Ca3SbCl3 (space group Pm-3m) | HSE06 | theoretical band gap: 2.75 eV
SrRu2GeAs (space group I4mm), (001) in-plane biaxial strain of +3%, no out-of-plane cell relaxation | HSE06 | theoretical band gap: 0.00 eV
In3P2Sb (space group P3m1) | PBEsol | shear modulus (Hill average): 25.10 GPa | Young's modulus (Hill average): 65.49 GPa | elastic constant C11: 92.65 GPa | elastic constant C12: 40.29 GPa | elastic constant C13: 32.45 GPa | elastic constant C33: 106.7 GPa
CaHN (space group I4mm) | r2SCAN+D3(BJ) | theoretical band gap: 2.82 eV
FrKTiCl6 (space group F-43m) | DD-r2SCANH | theoretical band gap: 5.22 eV
delafossite AgAlO2 (space group R-3m) | TM | volume: 11.0 Å³/atom [observed: AgAlO2 (P63/mmc): volume = 11.09 Å³/atom (diffraction)]
HfTa2Nb3C6 (space group P4/mmm) | LDA | theoretical band gap: 0.00 eV
TaNbAsP (space group Cm) | BEEF-vdW | volume: 16.8 Å³/atom